Simulation summary

1. AuCu2Sn [Cmcm]: PET-OMAD-S (machine-learned potential) formation energy 0.0 eV atom⁻¹
2. FeB-type YNi: DFT (PBEsol) a-axis lattice constant 7.069 Å, unit cell dimension b 4.055 Å, unit-cell parameter c 5.410 Å, density 6.321 g/cc, average nearest-neighbor distance 2.655 Å, shortest interatomic distance 2.470 Å [experimental value: a = 7.156, b = 4.124, c = 5.515 Å (diffraction, on the paper's own axes)]
3. NaLaTe2 [R-3m], (10-10) surface, 4.0 Å film: PET-OMat-S+D3(BJ) (machine-learned potential) surface energy σ 0.7 J/m²
4. Mg2GeO4 [Imma, #74], neutral Mg vacancy (V_Mg) (site 1 of 3), 28-atom supercell, referenced to the pure elements: DFT (PBEsol) E_form 9.0 eV
5. Na2CuAgCo4O8 [P-1, #2]: PW91 (remark: doubtful: it includes the strain energy of another functional's geometry) enthalpy of mixing ΔH_mix from the C2/m end members NaAgCo2O4 and NaCuCo2O4 9.366 meV/atom
6. ordered In0.25Ga0.25Al0.5 [Pm, #6]: DFT (PBEsol) DOS near EF (about ±0.4 eV) 0.392 states/eV per atom
7. orthorhombic W2C, neutral W vacancy (V_W), supercell size: 24 atoms, chemical potential limit: W-rich: DFT (PBEsol) E_form 2.1 eV
8. CoPdGe2 [P21, #4], (001) surface plane, t_film = 4.9 Å: DFT (PBEsol) calculated band gap 0.0 eV
9. stannite Cu2HgSiTe4, neutral Hg vacancy (V_Hg), supercell size: 32 atoms: DFT (PBE) calculated HOMO-LUMO energy gap ΔEHL 0.000 eV
10. KNaTe [Pnma], (001) surface, 4.6 Å film: DFT (PBEsol) ionization potential 3.1 eV
11. GeBi2Te4 [R-3m, #166], ultrathin sheet, 2-layer: rev-vdW-DF2 conduction-band effective mass 0.10 m_e
12. Ba2TiSnO6 [Fm-3m]: PET-OMAD-S+D3(BJ) (machine-learned potential) mean atomic volume 13 Å^3/atom
13. Fe2PtNi [Cmmm, #65], neutral Pt vacancy (V_Pt), 32-atom supercell, referenced to the pure elements: r2SCAN+rVV10 (remark: doubtful: it includes the strain energy of another functional's geometry) E_form 2.8 eV
14. CuZr2, (001) thin film, ~11 Å thick: DFT (PBEsol) a-axis lattice constant 3.187 Å, average nearest-neighbor distance 2.787 Å, separation of the outermost nuclei along the surface normal 8.730 Å
15. Li2PdGa [F-43m, #216], (110) surface plane, t_film = 8.5 Å: DFT (PBE) vacuum work function 3.6 eV
16. Li3AlGa2S3Se3 [Cm, #8], (010) surface plane, t_film = 11.0 Å: r2SCAN meta-GGA electron affinity χ 3.5 eV
17. In2GaAlAs4 [Cm], (010) surface, 8.3 Å film: SevenNet-l3i5 (machine-learned potential) surface energy σ 0.5 J/m²
18. SnSiO4 [Pnc2]: DFT (PBEsol) conduction-band effective mass 0.27 m_e
19. NbMoSi3C5 [Cm, #8]: vdW-DF-cx DOS near EF (about ±0.4 eV) 0.497 states/eV per atom
20. GaAl2N3 [Immm], neutral H interstitial, 30-atom cell, from the pure elements: MACE-MPA-0 (machine-learned potential) E_form 1.5 eV
21. GeCr2SiSe6, neutral antisite Ge on the Cr sublattice (Ge_Cr) in a sheet, 30-atom supercell, referenced to the pure elements: r2SCAN+rVV10 (remark: doubtful: it includes the strain energy of another functional's geometry) E_form 1.9 eV
22. Hf3AlC [Cmcm, #63]: PET-OMAD-S (machine-learned potential) elastic Debye temperature θD 343.1 K
23. β-LiAl, (110) surface plane, t_film = 20.2 Å: r2SCAN+D3(BJ) DOS near EF (about ±0.2 eV) 0.155 states/eV per atom
24. Pb2NiWO6 [Fm-3m, #225]: SCAN orientationally averaged effective hole mass (harmonic average) 0.682 m_e, largest on-site spin moment 1.703 μ_B
25. ordered Mg0.6Zn0.4O [C2/m, #12]: SevenNet-0 (machine-learned potential) formation energy -2.2 eV atom⁻¹
26. Ga2TeSe [P63mc]: PBE+D3(BJ) a-axis lattice constant 3.935 Å, unit-cell parameter c 16.28 Å
27. Si2SnGe [Pm]: DFT (PBEsol) calculated band gap 0.0 eV
28. KNiS2 [C2/c, #15], (001) surface plane, t_film = 10.2 Å: AM05 vacuum work function 4.6 eV
29. CdZn2S3 [P3m1, #156], As substituting for S (As_S) (next to 1 Cd and 3 Zn), 8.33% As substitution: mBJ calculated largest gap near EF 2.213 eV, calculated HOMO-LUMO energy gap ΔEHL 0.000 eV
30. antifluorite Mg2Si: WC modulus of rigidity (Hill average) 48.49 GPa, Young's modulus (Voigt–Reuss–Hill average) 114.1 GPa, second-order elastic constant C11 125.5 GPa, second-order elastic constant C12 25.60 GPa, second-order elastic constant C44 47.55 GPa, Voigt-Reuss-Hill Poisson ratio ν_VRH 0.177 [experimental value: shear modulus 47.6 GPa (single crystal, isotropic average of measured single-crystal elastic constants), Young's modulus 110 GPa (resonant ultrasound), C11 121 GPa (300 K), C12 22 GPa, C44 46.4 GPa (300 K), Poisson's ratio 0.18]
31. TiSi [Cmmm, #65], W substituting for Ti (W_Ti), sublattice concentration 1/16: DFT (PBEsol) ΔE_sub 1.3 eV
32. γ-GaSe [R3m], sheet, 4 layers: PBE+D3(BJ) average nearest-neighbor distance 2.467 Å, separation of the outermost nuclei along the surface normal 28.65 Å, average layer spacing d_avg 7.940 Å